Calculated properties

compound  symmetry  system  method  remark  volume [Å³ per atom]  experiment
BaFe2LaO6  Fm-3m, No. 225  spins ferromagnetic  RPBE  -  12.3  -
half-Heusler NiSbTm  -  -  PET-OMat-S (machine-learned potential)  -  20.7  volume 20.26 Å³/atom (diffraction)
cubic antiperovskite Ca3NP  -  -  r²SCAN  -  20.9  volume 21.16 Å³/atom (diffraction)
AlCu2Ni  F-43m, No. 216  -  r²SCAN  -  11.7  -
fcc cobalt  -  -  CHGNet 0.3.0 (machine-learned potential)  -  10.8  volume 11.17 Å³/atom (diffraction)
Nb5Te4  I4/m  -  PET-OMat-S (machine-learned potential)  -  22.7  volume 21.63 Å³/atom (diffraction)
Pb2BiNbO6  P4/mmm  -  GGA-PBE  -  15.6  -
defect chalcopyrite zinc indium selenide  -  +1% biaxial strain in the (001) plane  GGA-PBEsol  -  26.7  unstrained ZnIn2Se4 (I-4): volume 26.60 Å³/atom (diffraction)
AlGaIn2N4  Pc, No. 7  +0.8% biaxial strain in the (001) plane  GGA-PBEsol  -  13.1  -
S4VZr  P-3m1, No. 164  -  PBE+D3(BJ)  -  19.0  -
Pd5CaSe  P4/mmm  -  r2SCAN+rVV10  -  16.8  -
gallium antimonide (GaSb)  Cmcm, No. 63  at 2 GPa  GGA-PBEsol  -  22.1  -
MoSSe  Cm, No. 8  at 0.5 GPa  GFN1-xTB (tight binding)  doubtful: it relaxed to a cell whose proportions differ from the given one's by over 8%  18.8  -
ordered Sn0.5Si0.5O2  P21, No. 4  -1.6% biaxial strain in the (100) plane  MACE-MPA-0 (machine-learned potential)  -  18.1  -
TaWCo6  P-6m2  -0.75% biaxial strain in the (0001) plane  EAM (force field)  -  12.1  -
IrRu3  P-3m1, No. 164  -2% biaxial strain in the (11-20) plane  PET-OMat-S (machine-learned potential)  -  13.6  -
Fe2GeMn  R-3m, No. 166  -1.5% biaxial strain in the (0001) plane  SevenNet-0 (machine-learned potential)  -  11.4  -
RuO4  C2/c  -  r2SCAN+rVV10  -  14.2  -
ordered In0.25Ga0.75Te  P3m1, No. 156  +0.5% uniaxial strain along [1-100]  PBE+D3(BJ)  -  31.1  -
TaNb2Ru9  Cmmm  -  GGA-PBEsol  -  14.3  -
palladium disulfide (PdS2)  P-3m1, No. 164  -  LDA  -  16.0  PdS2 (Pbca): volume 18.99 Å³/atom (diffraction)
BiRuTi  P-62m, No. 189  at 2 GPa  RPBE  -  19.2  -
InGaAlSb3  Imm2  -  PET-OMAD-S (machine-learned potential)  -  30.7  -
C2SiV  Pm, No. 6  -  PET-OMat-S (machine-learned potential)  -  9.8  -